First-principles data

## C$_{4}$Si$_{3}$Ta (space group P3m1)
DFT (PBE) results
lattice constant a: 3.164 Å
c: 10.62 Å
crystal density: 5.648 g/cc
⟨d$_{NN}$⟩: 1.927 Å
average distance between Ta and its 4 nearest neighbours: 2.078 Å

## ordered Hf$_{0.5}$Zr$_{0.5}$SiSe$_{0.75}$S$_{0.25}$ (space group Cm), arsenic substituting for silicon, substituted fraction x = 1/16
DFT (PBE) results
lattice constant a: 7.235 Å
lattice parameter b: 7.226 Å
c: 9.078 Å
average distance from the dopant site to its 8 nearest neighbors: 2.716 Å
relative change in volume per atom: 0.185 %

## ordered Sn$_{0.5}$Ge$_{0.5}$Se$_{2}$, 2D sheet
DFT (PBE) results
lattice constant a: 3.747 Å
lattice parameter b: 6.503 Å
thickness t measured between outermost atomic centres: 3.140 Å

## carbon (space group R$\bar{3}$m), boron substitutional, +0.5% (111) epitaxial strain, dopant fraction 1/32
DFT (PBEsol) results
lattice constant a: 2.528 Å
c: 6.178 Å
average distance from the dopant site to its 4 nearest neighbors: 1.592 Å
relative change in volume per atom: 0.340 %

## anti-K2NiF4-type Ca$_{4}$OP$_{2}$
DFT (r2SCAN) results
lattice constant a: 4.486 Å
c: 15.04 Å
crystal density: 2.615 g/cc
⟨d$_{NN}$⟩: 2.525 Å
closest atom–atom distance: 2.243 Å
experiment: a = 4.497 Å

## ordered In$_{0.5}$Ga$_{0.25}$Al$_{0.25}$N (space group I$\bar{4}$)
DFT (r2SCAN) results
lattice constant a: 4.744 Å
c: 9.276 Å

## Bi2O2Se (space group I4/mmm)
DFT (PBE) results
lattice constant a: 3.924 Å
c: 12.39 Å
experiment: a = 3.89 Å (body-centred tetragonal layered, X-ray diffraction)

## tin(IV) sulfide (space group Fd$\bar{3}$m)
DFT (PBE) results
lattice constant a: 10.54 Å
crystal density: 4.144 g/cc
⟨d$_{NN}$⟩: 2.602 Å
closest atom–atom distance: 2.602 Å
experiment: SnS2 (berndtite, P-3m1): density 4.5 g/cm³ (synthetic)

## ordered W$_{0.5}$Mo$_{0.5}$S$_{1.75}$Te$_{0.25}$ (space group P3m1), nitrogen substituting for sulfur (site 1 of 7), substituted fraction x = 1/21
r2SCAN+D3(BJ) results
lattice constant a: 3.202 Å
c: 25.03 Å
average distance from the dopant site to its 3 nearest neighbors: 2.007 Å
relative change in volume per atom: -1.052 %

## PtNiSi2 (space group Pm)
DFT (r2SCAN) results
lattice constant a: 4.834 Å
lattice parameter b: 3.321 Å
c: 9.736 Å

## ordered GaAs$_{0.4}$Sb$_{0.6}$ (space group Cm)
DFT (PBEsol) results
lattice constant a: 7.294 Å
lattice parameter b: 4.214 Å
c: 17.33 Å

## GaGe$_{2}$SbTe$_{5}$ (space group P3m1), silicon substituting for antimony, substituted fraction x = 1/4
rev-vdW-DF2 results
lattice constant a: 4.168 Å
c: 16.76 Å
average distance from the dopant site to its 6 nearest neighbors: 2.953 Å
relative change in volume per atom: -1.305 %

## rock-salt HfN (space group Fm-3m)
DFT (PBE) results
lattice constant a: 4.544 Å
experiment: a = 4.524 Å (B1 (NaCl))

## Li$_{3}$Zn (space group Fm$\bar{3}$m), arsenic substituting for zinc, substituted fraction x = 1/8
DFT (r2SCAN) results
remark: doubtful
lattice constant a: 6.321 Å
average distance from the dopant site to its 8 nearest neighbors: 2.624 Å
relative change in volume per atom: -1.327 %

## ordered Hf$_{0.25}$Ti$_{0.75}$O$_{2}$ (space group Cm)
DFT (PBEsol) results
lattice constant a: 12.43 Å
lattice parameter b: 3.798 Å
c: 6.633 Å
angle β between the conventional lattice vectors a and c: 107.1 °

## CrMoN$_{4}$W$_{2}$ (space group P$\bar{3}$m1)
DFT (PBEsol) results
remark: doubtful
lattice constant a: 2.822 Å
c: 11.03 Å